When LaRu2Ge2 in I4/mmm is calculated with PET-OMat, Reuss's bound at 300 K (on a structure that the potential relaxed and DFT didn't), the Reuss-averaged bulk modulus B$_{R}$ at 300 K (ML potential) is 112 GPa. We ran PET-MAD, Reuss's bound at 300 K, on a structure that the potential relaxed and DFT didn't on KCuIn$_{2}$S$_{4}$ in I$\bar{4}$m2 and found that its Reuss-averaged bulk modulus B$_{R}$ at 300 K (ML potential) is 43.8 GPa. When CePdGe in Pnma is calculated with a learned potential, Reuss's bound at 300 K, on a structure that the potential relaxed and DFT didn't, the Reuss-averaged bulk modulus B$_{R}$ at 300 K (ML potential) is 90.8 GPa. We ran PET-OMAD, Reuss's bound at 300 K (on a structure that the potential relaxed and DFT didn't) on ScTl in Pm$\bar{3}$m and found that its Reuss-averaged bulk modulus B$_{R}$ at 300 K (ML potential) is 63 GPa. When Na2Mo3As3 in P-6m2 is calculated with a learned potential, Reuss's bound at 300 K, on a structure that the potential relaxed and DFT didn't, the Reuss-averaged bulk modulus B$_{R}$ at 300 K (ML potential) is 32.7 GPa. We ran a learned potential, Reuss's bound at 300 K, on a structure that the potential relaxed and DFT didn't on LaRh$_{6}$CuGa$_{9}$ in I4mm and found that its Reuss-averaged bulk modulus B$_{R}$ at 300 K (ML potential) is 139.7 GPa. When In2S3 in Pbcn is calculated with a learned potential, Reuss's bound at 300 K, on a structure that the potential relaxed and DFT didn't, the Reuss-averaged bulk modulus B$_{R}$ at 300 K (ML potential) is 89.7 GPa. When In2S3 (I41/amd) is measured, the bulk modulus is 57 GPa (powder, 300 K, synchrotron X-ray diffraction in a diamond anvil cell). We ran a learned potential, Reuss's bound at 300 K, on a structure that the potential relaxed and DFT didn't on LuRu$_{2}$Sb in Fm$\bar{3}$m and found that its Reuss-averaged bulk modulus B$_{R}$ at 300 K (ML potential) is 180.5 GPa. When NaTmPb$_{2}$ in P4/mmm is calculated with PET-OMat, Reuss's bound at 300 K (on a structure that the potential relaxed and DFT didn't), the Reuss-averaged bulk modulus B$_{R}$ at 300 K (ML potential) is 30 GPa. We ran PET-OMAD, Reuss's bound at 300 K (on a structure that the potential relaxed and DFT didn't) on ScNbGaC in P6$_{3}$mc and found that its Reuss-averaged bulk modulus B$_{R}$ at 300 K (ML potential) is 118 GPa. When TaSb in P-6m2 is calculated with PET-OMAD, Reuss's bound at 300 K (on a structure that the potential relaxed and DFT didn't), the Reuss-averaged bulk modulus B$_{R}$ at 300 K (ML potential) is 128 GPa. When LiCaPt in P$\bar{6}$2m is calculated with PET-OMAD, Reuss's bound at 300 K (on a structure that the potential relaxed and DFT didn't), the Reuss-averaged bulk modulus B$_{R}$ at 300 K (ML potential) is 57 GPa.